Li3PdH2 in P-3m1 / r2SCAN / calculated E_gap: 0.0 eV
rhombohedral YBiO₃ in R3c / DD-r2SCANH with spin-orbit coupling / calculated E_gap: 4.5 eV [lab value: YBiO3 (defective fluorite-type cubic, Fm-3m): smallest direct gap = 3.6 eV (film, spectroscopic ellipsometry and optical transmission)]
rhombohedral Mg₃WO₆ in R3̄ / HSE06 / calculated E_gap: 4.9 eV
hexagonal SrAgP in P6₃/mmc / DD-RSH-CAM with spin-orbit coupling / calculated E_gap: 0.8 eV
GaAl2N3 in Cm / G0W0 with spin-orbit coupling / calculated E_gap: 5.3 eV [lab value: GaAl2N3 (alloy, P63mc): band gap = 4.87 eV (film, optical transmittance and reflectance)]
chernovite-(Y) (YAsO₄) / HSE06 / calculated E_gap: 6.2 eV
chalcopyrite AgGaSe₂ in I4̄2d / DD-r2SCANH with spin-orbit coupling / calculated E_gap: 1.5 eV [lab value: band gap = 1.85 eV (chalcopyrite)]
tetragonal Ba₂Ca₂Bi₂S in I4/mmm / G0W0 with spin-orbit coupling / calculated E_gap: 0.9 eV
orthorhombic VCoSi in Pnma / r2SCAN / calculated E_gap: 0.1 eV
alpha-ZrMo₂O₈ / an optimally tuned hybrid with spin-orbit coupling / calculated E_gap: 5.1 eV
monoclinic Na₃MoN₃ in Cc / HSE06 / calculated E_gap: 2.5 eV
triclinic LiNb₂O₅ in P1 / r2SCAN / calculated E_gap: 0.8 eV
tetragonal LuAsO₄ in I4₁/amd / HSE06 / calculated E_gap: 6.0 eV
Cd3BeS4 in I-42m / HSE06 / calculated E_gap: 2.7 eV
ferroelectric LiNbO₃ in R3c / DD-r2SCANH with spin-orbit coupling / calculated E_gap: 5.7 eV [lab value: band gap = 4.0 eV (approximate value)]
tetragonal AgGaSnSe₄ in I4̄ / HSE06 / calculated E_gap: 1.8 eV [lab value: AgGaSnSe4 (tetragonal): band gap = 1.7 eV]